Simulation summary

NbPO5 [P4/nmm] was studied in DFT-PBEsol (remark: doubtful), where its lattice thermal conductivity at 300 K, averaged over x, y and z equals 10.67 W/(m·K), its phonon thermal conductivity perpendicular to the c-axis at 300 K equals 12.69 W/(m·K), its lattice thermal conductivity parallel to c (300 K) equals 6.629 W/(m·K) and its average lattice thermal conductivity of the isotopically pure crystal at 300 K equals 10.69 W/(m·K).
In experiments on PbSe0.5Te0.5 (alloy, Fm-3m), the thermal conductivity is 0.88 W/(m K) (295 K, less the electrons' part). Within PET-OMAD-S (machine-learned potential), ordered PbSe0.5Te0.5 [R-3m] is found to have a lattice thermal conductivity at 300 K, averaged over x, y and z of 1.551 W/(m·K), a phonon thermal conductivity perpendicular to the c-axis at 300 K of 1.464 W/(m·K), a lattice thermal conductivity parallel to c (300 K) of 1.724 W/(m·K) and an average lattice thermal conductivity of the isotopically pure crystal at 300 K of 1.554 W/(m·K).
PbSi3 [P-4m2] was studied in PET-OMAD-S (machine-learned potential) (remark: metallic, and in good metals electrons carry most of the heat; the lattice part leaves out scattering by electrons, so may be too high), where its lattice thermal conductivity at 300 K, averaged over x, y and z equals 26.50 W/(m·K), its phonon thermal conductivity perpendicular to the c-axis at 300 K equals 29.59 W/(m·K), its lattice thermal conductivity parallel to c (300 K) equals 20.33 W/(m·K) and its average lattice thermal conductivity of the isotopically pure crystal at 300 K equals 26.99 W/(m·K).
ordered AlP0.6As0.4 [Imm2] (at 1 GPa) was studied in PET-OMAD-S (machine-learned potential), where its lattice thermal conductivity at 300 K, averaged over x, y and z equals 34.73 W/(m·K) and its average lattice thermal conductivity of the isotopically pure crystal at 300 K equals 34.73 W/(m·K).
Experimentally, Ge0.25Si0.75 (alloy, amorphous) has a thermal conductivity of 0.76 W/(m K) (298 K, sputtered film, out-of-plane). Within PET-OMAD-S (machine-learned potential), ordered Ge0.25Si0.75 [Pmn21] is found to have a lattice thermal conductivity at 300 K, averaged over x, y and z of 47.73 W/(m·K) and an average lattice thermal conductivity of the isotopically pure crystal at 300 K of 51.86 W/(m·K).
LiBeAs [P4/nmm] (-1.5% biaxial strain in the (100) plane) was studied in PET-OMat-S (machine-learned potential), where its lattice thermal conductivity at 300 K, averaged over x, y and z equals 9.503 W/(m·K), its phonon thermal conductivity perpendicular to the c-axis at 300 K equals 11.31 W/(m·K), its lattice thermal conductivity parallel to c (300 K) equals 5.880 W/(m·K) and its average lattice thermal conductivity of the isotopically pure crystal at 300 K equals 9.521 W/(m·K).
Within PET-OMAD-S (machine-learned potential), AlGaAsSb [Pmm2] ((001) in-plane biaxial strain of -1%) is found to have a lattice thermal conductivity at 300 K, averaged over x, y and z of 29.12 W/(m·K) and an average lattice thermal conductivity of the isotopically pure crystal at 300 K of 29.55 W/(m·K).
ordered Mg0.75Zn0.25O [Cmmm] (at 6 GPa) was studied in DFT-r2SCAN, where its lattice thermal conductivity at 300 K, averaged over x, y and z equals 27.15 W/(m·K) and its average lattice thermal conductivity of the isotopically pure crystal at 300 K equals 28.64 W/(m·K).
PdSO4 [C2/c] was studied in DFT-PBEsol (remark: doubtful), where its lattice thermal conductivity at 300 K, averaged over x, y and z equals 7.618 W/(m·K) and its average lattice thermal conductivity of the isotopically pure crystal at 300 K equals 7.674 W/(m·K).
ordered Cd0.4Hg0.6S [R3m] was studied in PET-MAD-S 1.6+D3(BJ) (machine-learned potential), where its lattice thermal conductivity at 300 K, averaged over x, y and z equals 0.774 W/(m·K), its phonon thermal conductivity perpendicular to the c-axis at 300 K equals 0.918 W/(m·K) and its average lattice thermal conductivity of the isotopically pure crystal at 300 K equals 0.779 W/(m·K).
Zn5BeTe6 [P3m1] was studied in DFT-PBEsol (remark: doubtful), where its lattice thermal conductivity at 300 K, averaged over x, y and z equals 14.97 W/(m·K), its phonon thermal conductivity perpendicular to the c-axis at 300 K equals 16.19 W/(m·K) and its average lattice thermal conductivity of the isotopically pure crystal at 300 K equals 15.57 W/(m·K).
Measurements on BN (F-43m) find a thermal conductivity of 6 W/(cm K) (cubic, 300 K). BN [F-43m] was studied in PET-OMAD-S (machine-learned potential), where its lattice thermal conductivity at 300 K, averaged over x, y and z equals 814.5 W/(m·K) and its average lattice thermal conductivity of the isotopically pure crystal at 300 K equals 1548 W/(m·K).
3R-CuYO2 was studied in DFT-PBEsol, where its lattice thermal conductivity at 300 K, averaged over x, y and z equals 17.02 W/(m·K), its phonon thermal conductivity perpendicular to the c-axis at 300 K equals 15.50 W/(m·K), its lattice thermal conductivity parallel to c (300 K) equals 20.05 W/(m·K) and its average lattice thermal conductivity of the isotopically pure crystal at 300 K equals 17.27 W/(m·K).
In the lab, AgIn5Te8 (P-42m) shows a thermal conductivity of 1.08 W/(m K) (polycrystal, 295 K, laser flash). Within PET-MAD-S 1.6 (machine-learned potential), AgIn5Te8 [P-42m] is found to have a lattice thermal conductivity at 300 K, averaged over x, y and z of 2.041 W/(m·K), a phonon thermal conductivity perpendicular to the c-axis at 300 K of 2.358 W/(m·K), a lattice thermal conductivity parallel to c (300 K) of 1.407 W/(m·K) and an average lattice thermal conductivity of the isotopically pure crystal at 300 K of 2.055 W/(m·K).
Experiment gives Si (diamond cubic, Fd-3m) a thermal conductivity of 150 W/(m K) (300 K). Si [P21/m] was studied in DFT-r2SCAN (remark: doubtful: two programs disagree under PBEsol), where its lattice thermal conductivity at 300 K, averaged over x, y and z equals 60.43 W/(m·K) and its average lattice thermal conductivity of the isotopically pure crystal at 300 K equals 62.84 W/(m·K).
ordered In0.5Ga0.5N [P-4m2] was studied in PET-MAD-S 1.6+D3(BJ) (machine-learned potential), where its lattice thermal conductivity at 300 K, averaged over x, y and z equals 95.97 W/(m·K), its phonon thermal conductivity perpendicular to the c-axis at 300 K equals 106.6 W/(m·K), its lattice thermal conductivity parallel to c (300 K) equals 74.75 W/(m·K) and its average lattice thermal conductivity of the isotopically pure crystal at 300 K equals 102.4 W/(m·K).
When SnO2 (P42/mnm) is measured, the thermal conductivity is 30.3 W/(m K) (ceramic, 311 K, 98% SnO2, bulk density 6.62 g/cm3), the thermal conductivity is 55 W/(m K) (rutile, in the basal plane) and the thermal conductivity is 51.4 W/(m K) (tetragonal, single crystal, along c, 298 K, laser flash). Within DFT-PBEsol, rutile SnO2 [P42/mnm] is found to have a lattice thermal conductivity at 300 K, averaged over x, y and z of 37.43 W/(m·K), a phonon thermal conductivity perpendicular to the c-axis at 300 K of 31.70 W/(m·K), a lattice thermal conductivity parallel to c (300 K) of 48.88 W/(m·K) and an average lattice thermal conductivity of the isotopically pure crystal at 300 K of 39.41 W/(m·K).
As measured, ZnSe (F-43m) has a thermal conductivity of 18 W/(m K) (polycrystal, CVD). Within DFT-PBEsol, zinc-blende ZnSe [F-43m] is found to have a lattice thermal conductivity at 300 K, averaged over x, y and z of 19.68 W/(m·K) and an average lattice thermal conductivity of the isotopically pure crystal at 300 K of 20.72 W/(m·K).
ordered Hg0.8Cd0.2S [I-4m2] was studied in DFT-r2SCAN (remark: doubtful), where its lattice thermal conductivity at 300 K, averaged over x, y and z equals 0.768 W/(m·K), its phonon thermal conductivity perpendicular to the c-axis at 300 K equals 0.814 W/(m·K) and its average lattice thermal conductivity of the isotopically pure crystal at 300 K equals 0.771 W/(m·K).
Within DFT-r2SCAN, ordered Mg0.5Zn0.5O [P4/nmm] (uniaxial strain ∥ [100]: +3%) is found to have a lattice thermal conductivity at 300 K, averaged over x, y and z of 12.00 W/(m·K), a phonon thermal conductivity perpendicular to the c-axis at 300 K of 12.94 W/(m·K), a lattice thermal conductivity parallel to c (300 K) of 10.12 W/(m·K) and an average lattice thermal conductivity of the isotopically pure crystal at 300 K of 12.16 W/(m·K).
As measured, SnCaO3 (Pnma) has a thermal conductivity of 0.0302 W/(cm K) (ceramic, 317.9 K, sample density 5.08 g/cm3, water absorption 0.57%, longitudinal heat flow), a thermal conductivity of 0.0327 W/(cm K) (ceramic, 318.7 K, sample density 5.08 g/cm3, water absorption 0.57%, longitudinal heat flow) and a thermal conductivity of 0.0333 W/(cm K) (338.6 K, specimen density 5.08 g/cm3, 0.57% water absorption). Within PET-OMat-S (machine-learned potential), SnCaO3 [R-3] is found to have a lattice thermal conductivity at 300 K, averaged over x, y and z of 9.597 W/(m·K), a phonon thermal conductivity perpendicular to the c-axis at 300 K of 10.50 W/(m·K), a lattice thermal conductivity parallel to c (300 K) of 7.790 W/(m·K) and an average lattice thermal conductivity of the isotopically pure crystal at 300 K of 9.737 W/(m·K).
ordered CdTe0.5S0.5 [P-4m2] was studied in DFT-PBEsol, where its lattice thermal conductivity at 300 K, averaged over x, y and z equals 4.561 W/(m·K), its phonon thermal conductivity perpendicular to the c-axis at 300 K equals 4.893 W/(m·K), its lattice thermal conductivity parallel to c (300 K) equals 3.899 W/(m·K) and its average lattice thermal conductivity of the isotopically pure crystal at 300 K equals 4.633 W/(m·K).
Ga3BAs4 [R3m] was studied in PET-OMat-S (machine-learned potential), where its lattice thermal conductivity at 300 K, averaged over x, y and z equals 13.11 W/(m·K), its phonon thermal conductivity perpendicular to the c-axis at 300 K equals 13.53 W/(m·K) and its average lattice thermal conductivity of the isotopically pure crystal at 300 K equals 13.30 W/(m·K).
BiKTe2 [R-3m] was studied in PET-OMAD-S (machine-learned potential), where its lattice thermal conductivity at 300 K, averaged over x, y and z equals 1.376 W/(m·K), its phonon thermal conductivity perpendicular to the c-axis at 300 K equals 1.515 W/(m·K), its lattice thermal conductivity parallel to c (300 K) equals 1.098 W/(m·K) and its average lattice thermal conductivity of the isotopically pure crystal at 300 K equals 1.383 W/(m·K).
CaP [P-62m] was studied in PET-MAD-S 1.6 (machine-learned potential), where its lattice thermal conductivity at 300 K, averaged over x, y and z equals 7.688 W/(m·K), its phonon thermal conductivity perpendicular to the c-axis at 300 K equals 7.567 W/(m·K), its lattice thermal conductivity parallel to c (300 K) equals 7.931 W/(m·K) and its average lattice thermal conductivity of the isotopically pure crystal at 300 K equals 7.824 W/(m·K).
Ta2AlLuO8 [P2/m] was studied in DFT-r2SCAN (remark: doubtful: two programs disagree under PBEsol), where its lattice thermal conductivity at 300 K, averaged over x, y and z equals 7.699 W/(m·K) and its average lattice thermal conductivity of the isotopically pure crystal at 300 K equals 7.701 W/(m·K).
Within DFT-PBEsol, zincblende CdO is found to have a lattice thermal conductivity at 300 K, averaged over x, y and z of 15.60 W/(m·K) and an average lattice thermal conductivity of the isotopically pure crystal at 300 K of 16.20 W/(m·K).
Al2GaAs3 [P3m1] ((11-20) in-plane biaxial strain of +0.8%) was studied in PET-OMat-S (machine-learned potential), where its lattice thermal conductivity at 300 K, averaged over x, y and z equals 34.08 W/(m·K), its phonon thermal conductivity perpendicular to the c-axis at 300 K equals 37.65 W/(m·K), its lattice thermal conductivity parallel to c (300 K) equals 26.94 W/(m·K) and its average lattice thermal conductivity of the isotopically pure crystal at 300 K equals 34.45 W/(m·K).
Al2GaInO6 [R-3] (uniaxial strain ∥ [0001]: +1%) was studied in PET-OMAD-S (machine-learned potential), where its lattice thermal conductivity at 300 K, averaged over x, y and z equals 8.381 W/(m·K), its phonon thermal conductivity perpendicular to the c-axis at 300 K equals 9.186 W/(m·K), its lattice thermal conductivity parallel to c (300 K) equals 6.770 W/(m·K) and its average lattice thermal conductivity of the isotopically pure crystal at 300 K equals 8.403 W/(m·K).
Within PET-OMat-S (machine-learned potential), ordered Si0.5Ge0.5O2 [P2/c] is found to have a lattice thermal conductivity at 300 K, averaged over x, y and z of 22.37 W/(m·K) and an average lattice thermal conductivity of the isotopically pure crystal at 300 K of 23.14 W/(m·K).
ordered Ba0.5Sr0.5F2 [P4/nmm] (superlattice with a 2 + 2 repeat) was studied in PET-MAD-S 1.6 (machine-learned potential), where its lattice thermal conductivity at 300 K, averaged over x, y and z equals 4.861 W/(m·K), its phonon thermal conductivity perpendicular to the c-axis at 300 K equals 5.566 W/(m·K), its lattice thermal conductivity parallel to c (300 K) equals 3.451 W/(m·K) and its average lattice thermal conductivity of the isotopically pure crystal at 300 K equals 4.869 W/(m·K).
Within PET-MAD-S 1.6+D3(BJ) (machine-learned potential), ordered In0.6Al0.4N [Imm2] is found to have a lattice thermal conductivity at 300 K, averaged over x, y and z of 58.60 W/(m·K) and an average lattice thermal conductivity of the isotopically pure crystal at 300 K of 59.09 W/(m·K).